Q: What does PET-OMat-S (machine-learned potential) give for In3Sb (Pm-3m, no. 221)?
A: The E_form is 0.0 eV atom⁻¹.

Q: What does PBEsol give for SrHf7 (Pmm2, no. 25) (+1.5% biaxial strain parallel to (001))?
A: The maximum first-shell Hf–neighbour separation r_max is 3.374 Å and the strain component in the direction normal to (001) is -1.047 %.

Q: What does rev-vdW-DF2 give for MoReS2Te2 (P-6m2, no. 187) (at 3 GPa)?
A: The atomic volume is 21 Å3/atom.

Measurements on InN (wurtzite, P63mc) find a Knoop hardness of 1140 kgf/mm².
Task: estimate the PBE result for InN (F-43m).
Answer: VRH shear modulus G 52.17 GPa, VRH Young's modulus 136.8 GPa, ΔE relative to the WZ phase 9.61 meV atom⁻¹, VRH Poisson's ratio 0.311, Vickers hardness HV from an empirical formula 7.878 GPa and longitudinal wave speed cL in a polycrystal 5.358 km s⁻¹

Task: estimate the PBE result for M'-LuTaO4 (P2/c) (+3% biaxial strain in the (001) plane, other dimensions held).
Answer: computed band-gap energy 4.1 eV

Q: What does r²SCAN give for AuInCr4Se8 (F-43m, no. 216)?
A: The total magnetic moment per atom is 0.9 μ_B/atom.

Task: estimate the PBE result for BaSr3F8 (Pm-3m, no. 221) (remark: without LO-TO splitting).
Answer: maximum zone-center phonon frequency (no LO-TO splitting) 344 cm^-1

Q: What does SevenNet-0 (machine-learned potential) give for CoNiAl2 (P4/mmm) (-2.4% biaxial strain in the (110) plane)?
A: The ΔE vs. the undeformed cell is 5.168 meV atom⁻¹ and the mean in-plane stress (negative in compression) is -2.849 GPa.

Task: estimate the PBEsol result for CoNiSi2 (Pmm2, no. 25).
Answer: density of states N(E) averaged over approximately EF ± 0.2 eV 0.394 states/eV per atom, Fermi-surface average of vF 3.734 10⁵ m/s, spin polarization ratio near the Fermi energy -27.62 % and largest atomic spin magnetic moment 0.327 μ_B

Q: What does LAK give for cubic niobium carbide?
A: The density of states N(E) averaged over approximately EF ± 0.2 eV is 0.340 states/eV per atom and the Fermi-surface average of vF is 8.719 10⁵ m/s.

Task: estimate the PBEsol result for TaWN2 (Pmm2, no. 25) (+1% biaxial strain parallel to (010)).
Answer: atomic volume 10 Å3/atom

Q: What does PBE give for HfSi3C4 (P3m1, no. 156)?
A: The atomic volume is 12 Å3/atom.

Task: estimate the PBE+D3(BJ) result for PbGeF8 (C2/m).
Answer: lowest q = 0 optical phonon frequency ν_opt (minus sign if imaginary) -277.5 cm^-1

Q: What does RPBE give for CrFePt2Cd2 (R3m, no. 160) (remark: not the ground state)?
A: The total magnetic moment per atom is 1.2 μ_B/atom.

Q: What does PBEsol give for Sn3Ge (C2/c) (-2.4% biaxial strain in the (001) plane)?
A: The atomic volume is 24 Å3/atom.

Q: What does PBEsol give for rutile SnO2 (P42/mnm) (+1% biaxial strain in the (001) plane)?
A: The strain component in the direction normal to (001) is -0.677 %.

Task: estimate the PBEsol result for SiP2O7 (P63/m).
Answer: conduction-band effective mass 0.54 m_0

Task: estimate the SevenNet-l3i5 (machine-learned potential) result for Cs3Ta2NbO9 (P-3m1, no. 164) (remark: without LO-TO splitting).
Answer: maximum zone-center phonon frequency (no LO-TO splitting) 699 cm^-1

Q: What does EAM (force field) give for Co3Ni4Cu3 (P3m1, no. 156) (+2% biaxial strain parallel to (0001))?
A: The atomic volume is 12 Å3/atom.

In the lab, ZnSiO3 (ilmenite) shows a bulk modulus of 216 GPa (K' assumed 4, static compression XRD).
Q: What does rigid-ion Morse (force field) give for ZnSiO3 (C2/m)?
A: The bulk elastic modulus is 186 GPa.

Task: estimate the PET-OMAD-S (machine-learned potential) result for Hg4SeTe3 (P3m1, no. 156).
Answer: E_form -0.1 eV atom⁻¹

Task: estimate the SevenNet-0 (machine-learned potential) result for Sc2InAl3Cd3O12 (Cm, no. 8) (remark: without LO-TO splitting).
Answer: maximum zone-center phonon frequency (no LO-TO splitting) 643 cm^-1

Q: What does HSE06@PBE give for GaAlBAs3 (P3m1, no. 156) (-0.8% biaxial strain parallel to (0001))?
A: The computed band-gap energy is 0.9 eV.

Task: estimate the PET-MAD-S 1.6 (machine-learned potential) result for a nanosheet of tungsten disulfide (WS2) (+1% in-plane biaxial strain) (remark: without LO-TO splitting).
Answer: maximum zone-center phonon frequency (no LO-TO splitting) 411 cm^-1

Experimentally, unstrained SiP2 (Pbam) has an optical gap of 1.89 eV (300 K, optical absorption).
Q: What does HSE06@PBE give for orthorhombic SiP2 (Pbam) (+3% shear strain between [010] and [001])?
A: The computed lowest direct band-gap energy E_dir is 1.844 eV.

Task: estimate the r²SCAN result for nickel monosilicide (NiSi) (Pmmn, no. 59).
Answer: density of states N(E) averaged over approximately EF ± 0.2 eV 0.256 states/eV per atom and Fermi-surface average of vF 6.163 10⁵ m/s

Q: What does r2SCAN+rVV10 give for SnMoS3Se (P3m1, no. 156)?
A: The atomic volume is 21 Å3/atom.

Q: What does PBE give for a nanosheet of ZrSeTe?
A: The vacuum work function is 4.9 eV.

Q: What does PBEsol give for LiSrLaSn3O9 (P3m1)?
A: The harmonic mean of the directional hole effective masses is 1.448 m_0.

Task: estimate the r²SCAN result for LiPN2 (I-42d, no. 122) (-1.5% biaxial strain parallel to (001)).
Answer: harmonic mean of the directional hole effective masses 1.358 m_0

Q: What does MACE-MPA-0 (machine-learned potential) give for Ca3Cu8 (Im-3m)?
A: The bulk elastic modulus is 62 GPa.

Q: What does HSE06@PBE give for TaNbO5 (Pmm2, no. 25) (+1% biaxial strain parallel to (100))?
A: The computed band-gap energy is 4.0 eV.